Calculated properties

ZnV2O6 (Amm2); PBEsol+U (remark: doubtful); hole mass (harmonic mean over directions): 1.652 m_e
thallium monobromide (P6_3/mmc, no. 194); PBEsol; calculated smallest direct gap: 1.797 eV; vs measured: TlBr (Pm-3m): smallest direct gap = 3.05 eV (optical)
TaPt2S2Se4 (P3m1, no. 156), neutral S-on-Se antisite (S_Se) (site 2 of 4), 36-atom cell, from the pure elements; HSE06+D3(BJ) (remark: doubtful: it includes the strain energy of another functional's geometry); formation energy: -0.36 eV
Ti2Ga3 (100) (P4/m, no. 83), 21.7 Å film; HSE06; density of states within about 0.2 eV of the Fermi level: 0.382 states/eV per atom
Ru8PtRh3 (C2), far pair; r²SCAN; lattice constant a: 10.16 Å; lattice constant b: 9.399 Å; lattice constant c: 6.915 Å; shortest distance between the two Pt atoms: 4.292 Å
LiBa2AlS4 (001) (P2_1/m, no. 11), 15.6 Å film; PBEsol; electron affinity: 1.85 eV
RbNaMg2P2 (P4mm, no. 99), neutral Rb vacancy (V_Rb), 24-atom cell; mTASK; net spin moment of the cell: 0.998 μB; largest spin moment on one atom: 0.077 μB
Ba2In2Bi2P (010) (C2/m, no. 12), 4.3 Å film; HSE06; calculated band gap: 0.00 eV
FrKCl2 (R-3m); HLE16; calculated band gap: 6.66 eV
CaCuIn2 (Cmcm, no. 63); vdW-DF3-opt1; density of states within about 0.2 eV of the Fermi level: 0.337 states/eV per atom
Ti2MoCu (P4/mmm), (110) surface, 4.5 Å film; PBEsol; surface energy: 2.17 J/m2
KClF2 (11-20) (R-3m, no. 166), 10.8 Å film; SCAN+rVV10; electron affinity: 2.81 eV
Ba3O (Cmme); HSE06; density of states within about 0.2 eV of the Fermi level: 0.842 states/eV per atom
CaYIr2Ga (100) (Imm2, no. 44), 10.1 Å film; BEEF-vdW (remark: doubtful: it includes the strain energy of another functional's geometry); surface energy: 1.24 J/m2
Ca2AuGa (110) (Amm2, no. 38), 9.1 Å film; r²SCAN; work function: 3.16 eV
Te2As2S (R-3m); vdW-DF-cx; mean electron effective mass: 0.09 m_e
W3RhB3 (Cmcm), neutral B interstitial, 42-atom cell, from the pure elements; PBEsol; formation energy: 3.27 eV
FePbO3 (R-3, no. 148), two-dimensional structure, 2 layers; LDA; calculated band gap: 0.00 eV
TiCuAl6 (P4/mmm, no. 123), substitutional Mg on the Ti site (Mg_Ti), 1 in 4; AM05; density of states within about 0.4 eV of the Fermi level: 0.461 states/eV per atom
Pb8S5Se3 (P-1, no. 2), substitutional Te on the Se site (Te_Se) (site 1 of 2), 1 in 6; HSE06; calculated widest gap near the Fermi level: 0.803 eV; calculated gap between filled and empty levels: 0.803 eV
CuCd6InO8 (P-42m, no. 111), neutral O vacancy (V_O) (next to 3 Cd and 1 Cu), 32-atom cell; PBEsol; mean outward shift of the defect site's first shell of neighbours: -0.306 Å; largest shift of a host atom: 0.338 Å
Ta5W4Mo (101) (P4/mmm, no. 123), 12.6 Å film; PBEsol; calculated band gap: 0.00 eV
In2Ga4PAs5 (P3m1, no. 156), substitutional Pb on the In site (Pb_In) (next to 1 As and 3 P), 1 in 8; PBEsol+D3 (remark: doubtful: it includes the strain energy of another functional's geometry); substitution energy: 1.37 eV
CuIn3 (P2_1/m, no. 11); LDA (remark: doubtful: it includes the strain energy of another functional's geometry); formation energy: 0.03 eV/atom
monoclinic AlNbO4 (C2/m); evGW0@r2SCAN; calculated widest gap near the Fermi level: 6.019 eV; calculated gap between filled and empty levels: 6.019 eV
dicesium uranium hexabromide (111) (Fm-3m, no. 225), 19.1 Å film; PBEsol+SOC; electron affinity: 4.00 eV
TiMoSi2C4 (P3m1, no. 156), neutral Si vacancy (V_Si) (site 2 of 2), 32-atom cell; r2SCAN+D3(BJ)-ATM; density of states within about 0.4 eV of the Fermi level: 0.241 states/eV per atom
rocksalt strontium monosulfide (Fm-3m, no. 225), neutral Sr vacancy (V_Sr), 32-atom cell; MS0; net spin moment of the cell: 2 μB; largest spin moment on one atom: 0.165 μB
NbIr, (101)-oriented slab, about 9 Å thick; PBEsol; density of states within about 0.2 eV of the Fermi level: 0.878 states/eV per atom
MgCd3Hg3S7 (Cm), Au substituting for Hg (site 3 of 3), 16.7% Au; r²SCAN; calculated widest gap near the Fermi level: 0.768 eV; calculated gap between filled and empty levels: 0.000 eV
Zr3CP (Cmcm); PET-MAD-S 1.6 (machine-learned potential); shear modulus (Hill average): 92.85 GPa; Young's modulus (Hill average): 228.7 GPa; Poisson's ratio (Hill average): 0.231; longitudinal speed of sound in a polycrystal: 6.486 km/s; transverse speed of sound in a polycrystal: 3.834 km/s; elastic Debye temperature: 495.2 K
K2Na2HgAs2 (R-3m), (11-20) surface, 13.3 Å film; r²SCAN; calculated smallest direct gap: 0.797 eV